Computed values

hexagonal Sc3In (P63/mmc, no. 194) by DFT (r2SCAN) → cell volume per atom 23.1 A^3/atom [experimental value: volume = 23.13 Å³/atom (diffraction)]
Rb2InGe4As7 (Cm, no. 8) by DFT (r2SCAN) → ρ 4.57 g cm⁻³, decomposition energy (negative if stable) -1 meV per atom, E_coh per atom 3.12 eV atom⁻¹
HfTeO5 (C2/c), (110) surface by r2SCAN+rVV10 (remark: may be polar) → surface energy 1.61 J/m^2
Zr-Ag-Pb compound Zr5AgPb3 (P63/mcm, no. 193) by DFT (r2SCAN) (remark: the magnetic order is undecided) → net magnetic moment μ 0.03 Bohr magnetons per atom
lanthanum zirconium tantalum oxide LaZrTa3O11 (C2, no. 5), (001) surface plane by band alignment in G0W0 (on r2SCAN's bands) (remark: from the mean of two faces 0.9 eV apart) → G₀W₀ ionisation potential (IP) 8.94 eV, depth of the G0W0 conduction band minimum below the vacuum level at the most stable surface 3.54 eV
orthorhombic CdP2 by r2SCAN+rVV10 → cell volume per atom 23.1 A^3/atom [experimental value: volume = 23.07 Å³/atom (diffraction)]
CaIr2Ga2 (P4/nmm) by DFT (r2SCAN) → ρ 10.32 g cm⁻³, decomposition energy (negative if stable) -29 meV per atom, E_coh per atom 5.05 eV atom⁻¹, density of states at the Fermi level 0.32 per eV per atom
VMoSe2S2 (P-6m2, no. 187) by r2SCAN+rVV10 → lowest E_f (antisite pair) 0.60 eV
strontium ruthenium nitride Sr2RuN2 (I4/mmm, no. 139) by r2SCAN+rVV10 → rigidity modulus 40 GPa, Young's modulus 103 GPa
α-Ag3VO4 by HSEsol → calculated E_gap 2.11 eV
La2SF4 (R-3m) by r2SCAN+U ΔSCF, scaled to measurement → estimated lowest 4f→5d absorption energy of Ce³⁺ 4.56 eV
vanadium chromium boride VCr2B4 (Immm, no. 71) by DFT (r2SCAN) → net magnetic moment μ 0.00 Bohr magnetons per atom
Hf-Co-Cd compound Hf4Co2Cd5 (P2/m, no. 10) by BEEF-vdW → calculated E_gap 0.00 eV
zinc telluride ZnTe (P6422, no. 181), Li_Zn by the study of a defect (r2SCAN+rVV10, against HSE06's band edges) → dopant formation energy at mid-gap -0.11 eV
α-B2O3 (P3121) by r2SCAN+rVV10 → heat of formation -2.58 eV atom⁻¹ [experimental value: formation enthalpy = -1272.8 kJ/mol (hexagonal, 298 K)]
BaSbTe3 (P212121, no. 19) by r2SCAN+rVV10 → net magnetic moment μ 0.00 Bohr magnetons per atom
Ag2SbSe3 (Pnma) by RPBE (remark: relaxed again to a c axis 9% longer than its try's) → E_ads(H) from RPBE -0.03 eV
IrSbTe (P213) by r2SCAN+rVV10 → cell volume per atom 22.1 A^3/atom
Be35AuO36 (P3m1) by DFT (r2SCAN) (remark: the magnetic order is undecided) → largest local moment 0.41 μB, saturation magnetic polarisation Js 0.02 T, ferromagnetic stabilization energy relative to the lowest competing magnetic order 0.0 meV per magnetic atom
NaSbSe2 (R-3m) by DFT (r2SCAN) → high-frequency dielectric constant ε∞ (r2SCAN) 10.71
Ag-Tl-In compound Ag5TlIn7 (Imm2, no. 44), (001) surface plane by DFT (r2SCAN) → surface energy 0.48 J/m^2
BeCr2O4 (Pnma) by r2SCAN+U → heat of formation -2.58 eV atom⁻¹
Ti5As3 (Pnma) by r2SCAN+rVV10 → cell volume per atom 15.8 A^3/atom
barium niobium oxide Ba4Nb6O19 (I23, no. 197) by evGW0 → calculated E_gap 3.36 eV
MgZnO2 (P3m1), (11-20) surface by the study of adsorption in HSE06+D4 (starting from r2SCAN's structures) (remark: at this coverage) → adsorption energy of hydrogen from HSE06 with the D4 dispersion correction 0.715 eV
lanthanum magnesium molybdenum oxide La4MgMo2O12 (R-3, no. 148) by r2SCAN+U → largest local moment 0.53 μB, saturation magnetic polarisation Js 0.00 T, ferromagnetic stabilization energy relative to the lowest competing magnetic order -5 meV per magnetic atom
RuAsSe (P21/c, no. 14) by DFT (r2SCAN) → heat of formation -0.48 eV atom⁻¹
IrS4 (P21/m) by hybrid DFT (HSE06) → calculated Eg^dir 1.61 eV
AgCdGaTe3 (I-42d), neutral Cd vacancy by r2SCAN+rVV10 → change in total supercell magnetisation on introducing a vacancy 0.00 μB
rhombohedral perovskite LaNiO3 by DFT (r2SCAN) → rigidity modulus 80 GPa, Young's modulus 210 GPa
MgGa2SiN4 (I-42m, no. 121) by r2SCAN+rVV10 → ρ 4.72 g cm⁻³, decomposition energy (negative if stable) 29 meV per atom, E_coh per atom 5.02 eV atom⁻¹
cubic Laves phase CaNi2 by DFT (r2SCAN) → elongation of the equilibrium crystal habit 1, flatness of the Wulff construction 1, weighted surface energy γ̄ (Wulff shape) 1.235 J/m^2, formation energy at a particle size of 5 nm 0.021 eV atom⁻¹, degree of sphericity of the equilibrium crystal habit 0.98